K2CO3 in Fmm2 by DFT (r2SCAN) -> E_f -1.9 eV per atom [measured: K2CO3 (P21/c): formation enthalpy = -1151 kJ/mol (298 K)]
K5AuSb2 in R-3m by r²SCAN+rVV10 -> modulus of rigidity (G) 7 GPa, E-modulus 18 GPa
Rb5I4Br in P-6m2 by r²SCAN+rVV10 -> E_f -1.7 eV per atom
AgCoCrF6 in Pc by r²SCAN+U -> maximum spin polarization of the current over all directions 0.0 %, largest altermagnetic band splitting 0.00 eV, average altermagnetic (AM) splitting of opposite-spin bands 0.000 eV, energy of the lowest non-altermagnetic order relative to the lowest altermagnetic order -1.7 meV per magnetic atom
Cl4GaI3Tc in P2_1/m by r²SCAN+rVV10 -> theoretical Eg (direct) 1.04 eV
lithium calcium silicate in I-42m, compare: mixture by DFT-PBEsol -> volume calculated with the PBEsol functional 10.16 A^3/atom, E_form at the PBEsol level -2.751 eV per atom [measured: volume = 10.33 Å³/atom (diffraction)]
AgCrK4P3 in P2_1/m by r²SCAN+rVV10 -> theoretical density 2.80 g cm⁻³, decomposition energy (negative if stable) 36 meV per atom, cohesive energy per atom 2.80 eV per atom
sodium metasilicate in Cmc2_1 by hybrid DFT (HSE06) -> theoretical Eg 5.8 eV
CsNiO2 in I-42d by r²SCAN+U -> volume per atom 18 A^3/atom
F2OPb2 in Pnma by hybrid DFT (HSE06) -> theoretical Eg (direct) 3.85 eV
In3S5 in C2 by DFT (r2SCAN) -> magnetic moment per atom 0.0 μB per atom
K2O3Pb2 in I2_13 by DFT (r2SCAN) -> volume per atom 22 A^3/atom [measured: volume = 21.31 Å³/atom (diffraction)]